Calculated properties

pyrite-type PdN2 [Pa-3], Lu substituting for Pd, 1 in 8 by DFT (r2SCAN) -> unit-cell edge length a 5.036 angstrom, average nearest-neighbor distance at the 6-coordinate dopant site 2.301 angstrom, ΔV_atom/V_atom 0.474 %
Ag2SO3 [P21/c] by hybrid DFT (HSE06) -> unit-cell edge length a 4.721 angstrom, b lattice parameter 7.985 angstrom, cell parameter along the c axis 10.40 angstrom, calculated density 5.335 g/cm³, ⟨dNN⟩ 1.796 angstrom, conventional-cell β 110.0 degrees [expt.: a = 4.651, b = 7.891, c = 11.173 Å (diffraction, on the paper's own axes), density = 5.4 g/cm³]
YVO4 [I41/amd], Sc substituting for Y, 1 in 6 by hybrid DFT (HSE06) -> unit-cell edge length a 7.077 angstrom, cell parameter along the c axis 6.225 angstrom, average nearest-neighbor distance at the 8-coordinate dopant site 2.292 angstrom, ΔV_atom/V_atom -1.901 %
Sn₃GeO₈ [No. 71] by hybrid DFT (HSE06) -> unit-cell edge length a 6.224 angstrom, b lattice parameter 6.607 angstrom, cell parameter along the c axis 6.624 angstrom, calculated density 6.788 g/cm³, ⟨dNN⟩ 1.959 angstrom, minimum distance between any two atoms 1.906 angstrom
Mg₃Ti₅BiO₁₅ [No. 1], closely spaced dopants by hybrid DFT (HSE06) -> unit-cell edge length a 7.096 angstrom, b lattice parameter 9.265 angstrom, cell parameter along the c axis 9.346 angstrom, closest separation of the Bi atom pair 3.166 angstrom
La₂Au₄Ga₃Al [No. 21], Pd substituting for Au (site 2 of 3), 1-in-12 replacement by DFT (PBEsol) -> unit-cell edge length a 6.214 angstrom, b lattice parameter 6.278 angstrom, cell parameter along the c axis 10.37 angstrom, average nearest-neighbor distance at the 4-coordinate dopant site 2.547 angstrom, ΔV_atom/V_atom -0.500 %
Ca₂Zn₃InGa₄ [No. 21], Zr substituting for Ca, 1-in-6 replacement by DFT (r2SCAN) -> unit-cell edge length a 5.874 angstrom, b lattice parameter 5.871 angstrom, cell parameter along the c axis 11.19 angstrom, average nearest-neighbor distance at the 16-coordinate dopant site 3.299 angstrom, ΔV_atom/V_atom -2.442 %
Sn₂S₃Te [No. 156], Se substituting for S (site 3 of 6), 1-in-18 replacement by r²SCAN+D3(BJ) -> unit-cell edge length a 3.762 angstrom, cell parameter along the c axis 24.77 angstrom, average nearest-neighbor distance at the 3-coordinate dopant site 2.713 angstrom, ΔV_atom/V_atom 0.575 %
Ga₂B₃P₅ [No. 44], S substituting for P (next to 1 B), 1-in-15 replacement by DFT (r2SCAN) -> unit-cell edge length a 3.424 angstrom, b lattice parameter 17.80 angstrom, cell parameter along the c axis 4.805 angstrom, average distance from the dopant atom to the nearest neighboring atom 2.000 angstrom, ΔV_atom/V_atom -0.464 %
CaLaCo₄Ge₄ [No. 123], Zr substituting for La, 1-in-4 replacement by DFT (r2SCAN) -> unit-cell edge length a 3.960 angstrom, cell parameter along the c axis 10.26 angstrom, average nearest-neighbor distance at the 16-coordinate dopant site 3.150 angstrom, ΔV_atom/V_atom -2.444 %
InAl₅PAs₅ [No. 156] by DFT (r2SCAN) -> unit-cell edge length a 4.028 angstrom, cell parameter along the c axis 19.93 angstrom
Ba3Ca3As2P4 [P-62m] by DFT (r2SCAN) -> unit-cell edge length a 8.073 angstrom, cell parameter along the c axis 6.299 angstrom